First-principles data

In2GaP3 (space group I-4m2), -2% biaxial strain in the (001) plane | r²SCAN | average volume per atom 23.3 Å³ per atom
PtGa2 (space group I4/mcm) | PBE | average volume per atom 17.0 Å³ per atom [experimental value: PtGa2 (Fm-3m): volume 17.21 Å³/atom (diffraction)]
BiRuO3 (space group R3c) | MACE-MPA-0 (machine-learned potential) (remark: without LO-TO splitting) | top zone-centre optical mode 466 cm-1
Bi2Se (space group P-3m1), +2.4% biaxial strain in the (10-10) plane, other dimensions held | SevenNet-l3i5 (machine-learned potential) | E(ε) − E(0) 8.165 meV atom⁻¹ | mean in-plane stress σ∥ (positive = tensile) 1.556 GPa
InAg7O4 (space group C2/m), at 5 GPa | PBE | average volume per atom 17.6 Å³ per atom
NbMoCN (space group P3m1), P3m1 order with 25% unlike pairs | SevenNet-l3i5 (machine-learned potential) | average volume per atom 10.8 Å³ per atom
beta-Y2Si2O7, -1% biaxial strain in the (100) plane | SevenNet-l3i5 (machine-learned potential) | E(ε) − E(0) 1.612 meV atom⁻¹ | mean in-plane stress σ∥ (positive = tensile) -1.921 GPa
RuCoNiSi6 (space group Imm2) | LDA | mean density of states in a window of roughly ±0.2 eV centred on EF 0.361 states/eV per atom
alpha-quartz BeF2, +1.5% biaxial strain in the (0001) plane, other dimensions held | PBEsol | lowest optical phonon frequency at Γ (imaginary shown as negative) 84.39 cm-1 | average high-frequency dielectric constant 1.809 | n_avg (long-wavelength limit, mean over directions) 1.345 | birefringence Δn (ne − no) 0.002 [experimental value: unstrained BeF2 (amorphous, glass): refractive index 1.27 (at 589 nm)]
SnGeS2 (space group Cm) | PBEsol | average distance from the S site to its 6 nearest neighbors 2.785 Å
Ti2SiGe (space group Pmmm), at 10 GPa | PET-MAD-S 1.6 (machine-learned potential) | average volume per atom 14.1 Å³ per atom
Li2CdMn3O8 (space group R-3m) | PBE+U | net magnetic moment μ 0.64 μB per atom